DFT (PBEsol) gives Ba2MnMoO6 in P4/mmm, no. 123 a mass density of 6.826 g cm⁻³, a ⟨dNN⟩ of 2.126 Å, an a-axis lattice constant of 3.994 Å, a c of 7.954 Å and a mean distance d_avg of the 6 nearest atoms from the Mn site of 2.010 Å. In the lab, CaAl2Si2 (P-3m1) shows a = 4.13, c = 7.145 Å (diffraction). DFT (PBE) gives CaAl2Si2 in P-3m1, no. 164 a mass density of 2.352 g cm⁻³, a ⟨dNN⟩ of 2.620 Å, an a-axis lattice constant of 4.157 Å, a c of 7.085 Å and a mean distance d_avg of the 6 nearest atoms from the Ca site of 3.042 Å.